Computed values

At the DFT-PBEsol level, intermetallic V₁₀InGa (C2/m) ((100)-plane biaxial strain: +1%) shows a mean atomic volume of 13.8 Å³/atom.

According to HSE12s, NiCo2In3 (P4/mmm) has a DOS near E_F (about ±0.2 eV) of 0.210 states/eV per atom, a spin polarization near the Fermi level of -7.71 % and a maximum spin magnetic moment on a single atom of 2.006 μ_B.

At the DFT-PBEsol level, O₄SbSc (Cmmm) ((010)-plane biaxial strain: -2%) shows an E_strain of 17.84 meV/atom and an average in-plane normal stress (+ tensile, − compressive) of -12.32 GPa.

According to N12, BaHBr2 (P2/m) has an average electronic part of the relative permittivity of 3.279 and a directionally averaged long-wavelength refractive index of 1.811.

According to r2SCAN+SOC, BrCl₄Cs₂IS (I4mm) has a mean atomic volume of 33.1 Å³/atom.

According to DFT-PBEsol, rubidium lithium bismuth antimonide (Rb₄Li₂BiSb) (Amm2) has a K_0 of 13 GPa.

According to DFT-HSE06, Cd4ZnSeTe4 (I-4m2) (-2.25% biaxial strain in the (001) plane, other dimensions held) has a calculated VBM–CBM gap of 1.57 eV.

At the DFT-PBEsol level, In₅PSb₄ (R3m) ((0001)-plane biaxial strain: -3%) shows a DOS near E_F (about ±0.2 eV) of 0.044 states/eV per atom, an E_strain of 18.06 meV/atom and an average in-plane normal stress (+ tensile, − compressive) of -3.061 GPa.

According to DFT-PBEsol, AlGaLi₂Mg₂O₆ (C2) has an electron band mass of 0.38 m₀.

At the WC level, intermetallic NiCuIn (F4̄3m) shows a DOS near E_F (about ±0.2 eV) of 0.521 states/eV per atom and an average v_F of 7.245 10⁵ m/s.

According to r2SCAN-L, HfZr3CN3 (P3m1) has a DOS near E_F (about ±0.2 eV) of 0.269 states/eV per atom.

According to DFT-PBEsol, zinc indium germanide (ZnInGe₃) (Cm) has a calculated VBM–CBM gap of 0.00 eV.

At the DFT-r2SCAN level, intermetallic NiIn₄Cu₂ (I4/mmm) shows a D_calc of 8.548 g cm⁻³, a mean NN distance of 2.730 angstrom, a unit cell dimension a of 6.261 angstrom, a cell length c of 6.394 angstrom and a mean distance between the indium site and the 10 closest atoms of 2.890 angstrom.

At the BLYP level, K5AuI4 (C2/m) (remark: doubtful: it includes the strain energy of another functional's geometry) shows a formation energy per atom of -1.41 eV/atom.

According to DFT-r2SCAN, intermetallic Ca₂Co₃Au (R3̄m) (remark: without LO-TO splitting) has an ω_max(Γ) of 235 1/cm.

According to PET-OMat-S (machine-learned potential), europium silver silicide (EuAg₂Si₂) (I4/mmm) has a mean atomic volume of 19.7 Å³/atom. Experimentally, EuAg2Si2 (I4/mmm) has a volume of 19.37 Å³/atom (diffraction).